Calculated properties

Fe$_{3}$CoPtNi$_{7}$ (Pmmm) was studied in r²SCAN, where its cell volume per atom equals 11.4 Å^3/atom. BaRu$_{2}$Sb$_{2}$ (I4/mmm) was studied in LDA, where its cell volume per atom equals 23.1 Å^3/atom. Within LDA, Bi$_{2}$SbGaS$_{6}$ (R3m) (P = 3 GPa) is found to have a cell volume per atom of 21.1 Å^3/atom. tetradymite-type Bi$_{2}$Te$_{2}$Se (R-3m) (-1.5% [1-100] uniaxial strain) was studied in r2SCAN+D3(BJ), where its cell volume per atom equals 32.8 Å^3/atom. Within LDA, Sr3GeO (Pnma) is found to have a cell volume per atom of 24.3 Å^3/atom. Experiment gives it a volume of 25.73 Å³/atom (diffraction). Within r²SCAN, NpBr$_{4}$ (I4$_{1}$/amd) (biaxially strained by +1.5% in the (100) plane) is found to have a cell volume per atom of 32.6 Å^3/atom. Within PBEsol, ScTaNb (P3m1) is found to have a cell volume per atom of 18.8 Å^3/atom. ScZr2As (Cmcm) was studied in r²SCAN, where its cell volume per atom equals 21.0 Å^3/atom. Within PBEsol, ordered W$_{0.5}$Mo$_{0.5}$IrRu$_{2}$ (Amm2) is found to have a cell volume per atom of 13.9 Å^3/atom. ordered ZnS$_{0.75}$Te$_{0.125}$Se$_{0.125}$ (Pm) was studied in r²SCAN, where its cell volume per atom equals 21.0 Å^3/atom. Within r2SCAN+rVV10, MgMnZn (P4/nmm) is found to have a cell volume per atom of 14.5 Å^3/atom. Within r²SCAN, Fe2IrAl3 (P4/mmm) is found to have a cell volume per atom of 12.2 Å^3/atom.